compound  symmetry  system  theory  remark  result  experimental value
NbW$_{3}$Se$_{8}$  P-6m2, no. 187  -  GFN1-xTB (tight binding)  -  lowest zone-center optical phonon frequency (negative if imaginary) 12.11 cm⁻¹  -
InGa$_{3}$P$_{4}$  R3m, no. 160  -2.4% strain applied along the [1-100] axis  DFT (LDA)  -  effective mass of electrons 0.25 m0  -
rhombohedral potassium niobate  R3m, no. 160  -  LDA (VWN)  -  computed smallest valence-to-conduction band gap at the same k-point 3.293 eV  -
In$_{2}$Al$_{2}$AsSb$_{3}$  Pmm2, no. 25  -  DFT-PBEsol  -  cell volume per atom 30.1 Å3/atom  -
HfSiC$_{2}$  R3m, no. 160  -  SevenNet-l3i5 (machine-learned potential)  -  cell volume per atom 13.6 Å3/atom  -
GeSi3O8  P2/m  on the lattice of SnSi3O8  DFT-PBE  -  computed smallest valence-to-conduction band gap at the same k-point 2.535 eV  -
manganese selenate  Cmcm, no. 63  ferromagnetic configuration  WC  -  total magnetic moment per atom 0.83 Bohr magnetons per atom  -
double perovskite Cs$_{2}$AgAsCl$_{6}$  -  -  LAK  -  directional harmonic mean hole mass ⟨1/m$_{h}$*⟩⁻¹ 0.447 m0  -
FeSi-type chromium monosilicide  -  +0.5% strain applied along the [111] axis  CHGNet 0.3.0 (machine-learned potential)  -  energy difference ΔE with respect to the unstrained lattice 0.059 meV per atom; uniaxial stress (tension positive) 0.359 GPa  -
Ni$_{2}$InSb  Pmn2$_{1}$, no. 31  -  DFT-PBE  -  unit cell dimension a 3.799 Å; cell parameter along the b axis 6.032 Å; length of lattice vector c 5.989 Å; mass per unit volume 8.565 g cm⁻³; mean nearest-neighbor separation 2.564 Å; distance from antimony to the closest atom in its first coordination shell 2.496 Å  -
MnSe$_{2}$O$_{6}$  P2$_{1}$/c, no. 14  +1.5% strain applied along the [001] axis  r2SCANh  -  largest local magnetic moment (spin contribution) 2.907 μB  -
VPtNi  Pmmm, no. 47  (001)-plane biaxial strain: +1.5%  DFT-r2SCAN  -  electronic DOS in a window of about ±0.2 eV centered on the Fermi energy 0.798 states/eV per atom  -
TaNbO$_{5}$  P2$_{1}$/m, no. 11  ε$_{biax}$ = +3% in the (001) plane, all other strains zero  HSE06@PBE  -  computed energy band gap 3.47 eV  -
MoReS$_{2}$Te$_{2}$  -  sheet, uniaxial strain of +2.4% parallel to the shortest primitive vector, no Poisson relaxation  PET-OMAD-S (machine-learned potential)  -  energy difference ΔE with respect to the unstrained lattice 4.537 meV per atom; in-plane uniaxial stress (+ tensile, − compressive) 1.920 N/m  -
NbPSe  Immm, no. 71  +1% strain applied along the [010] axis  DFT-PBEsol  -  unit cell dimension a 3.418 Å; cell parameter along the b axis 4.854 Å; length of lattice vector c 12.37 Å; mass per unit volume 6.567 g cm⁻³; mean nearest-neighbor separation 2.522 Å; distance from phosphorus to the closest atom in its first coordination shell 2.294 Å  NbPSe (Immm): a = 3.462, b = 4.821, c = 12.33 Å (diffraction, on the paper's own axes)
Sr2ZrTiO6  I4/m  at 8 GPa  DFT-PBE  -  cell volume per atom 12.6 Å3/atom  -
Cd$_{6}$S$_{3}$Se$_{2}$Te  Cm, no. 8  -  DFT (LDA)  doubtful: the gap is so narrow that the bands may be inverted  directional harmonic mean hole mass ⟨1/m$_{h}$*⟩⁻¹ 0.151 m0  -
TiRuSb  F-43m, no. 216  in the TiNiSb lattice  rSCAN  -  electronic DOS in a window of about ±0.2 eV centered on the Fermi energy 1.295 states/eV per atom; mean magnitude of the group velocity on the Fermi surface 2.611 10⁵ m/s  -
GaInAsSb  P3m1, no. 156  -  MACE-MPA-0 (machine-learned potential)  -  elastic stiffness constant C$_{44}$ 19.99 GPa  -
B2 PdMg  -  -  DFT-r2SCAN  -  cell volume per atom 15.6 Å3/atom  volume 15.19 Å³/atom (diffraction)
Pb$_{2}$SSe  Pmmm, no. 47  -  DFT-PBE  -  cell volume per atom 28.5 Å3/atom  -
BaPbTi$_{2}$O$_{6}$  R3m, no. 160  -  DFT-PBEsol  -  cell volume per atom 12.5 Å3/atom  -
ScBN$_{2}$  R3m, no. 160  -  DFT-PBEsol  -  cell volume per atom 9.8 Å3/atom  -
HgZn$_{2}$Sn$_{3}$P$_{6}$  P-4m2, no. 115  (001)-plane biaxial strain: +3%  PBE+D3  -  computed energy band gap 0.00 eV  -
NaYAsBr  R3m, no. 160  under 2 GPa  DFT (LDA)  -  unit cell dimension a 4.074 Å; length of lattice vector c 20.00 Å; mass per unit volume 4.620 g cm⁻³; mean nearest-neighbor separation 2.811 Å; distance from sodium to the closest atom in its first coordination shell 2.829 Å; distance from sodium to the furthest atom in its first coordination sphere 3.017 Å  -
2H-silicon carbide  P6$_{3}$mc, no. 186  [1-100], [0001] shear strain component = +2.25%  DFT-PBEsol  -  lowest zone-center optical phonon frequency (negative if imaginary) 253.2 cm⁻¹; ⟨ε$_{∞}$⟩ 7.164; long-wavelength refractive index n$_{∞}$ averaged over polarisation directions 2.677  unstrained SiC (2H, P63mc): refractive index 2.6686 (at 500 nm); unstrained SiC (P63mc): electronic permittivity 6.51 (in the basal plane, long-wavelength limit of Cauchy fit to measured indices)
TiAgAl$_{2}$  P4/mmm, no. 123  -  EAM (force field)  doubtful: it relaxed to a cell whose proportions differ from the given one's by over 8%; without LO-TO splitting  top zone-centre optical mode 273 cm⁻¹  -
CaMgTi$_{2}$O$_{6}$  I-42m, no. 121  -  DFT-PBE  doubtful  effective mass of electrons 1.16 m0  -
In3GaN4  Pm  -  GFN1-xTB (tight binding)  -  cell volume per atom 16.1 Å3/atom  -
LiBGeO$_{4}$  I-4, no. 82  (001)-plane biaxial strain: -1.2%  DFT-PBEsol  doubtful  directional harmonic mean hole mass ⟨1/m$_{h}$*⟩⁻¹ 3.703 m0  -
Ga$_{4}$N$_{3}$As  Amm2, no. 38  under 1.5 GPa  RPBE  -  electronic DOS in a window of about ±0.2 eV centered on the Fermi energy 0.071 states/eV per atom  -
Sn$_{4}$SeS$_{3}$  Pm-3m, no. 221  in the Pb$_{4}$SeS$_{3}$ lattice  DFT-PBEsol  -  mean nearest-neighbor separation 2.975 Å; average distance from the Sn site to its 6 nearest neighbors 2.975 Å  -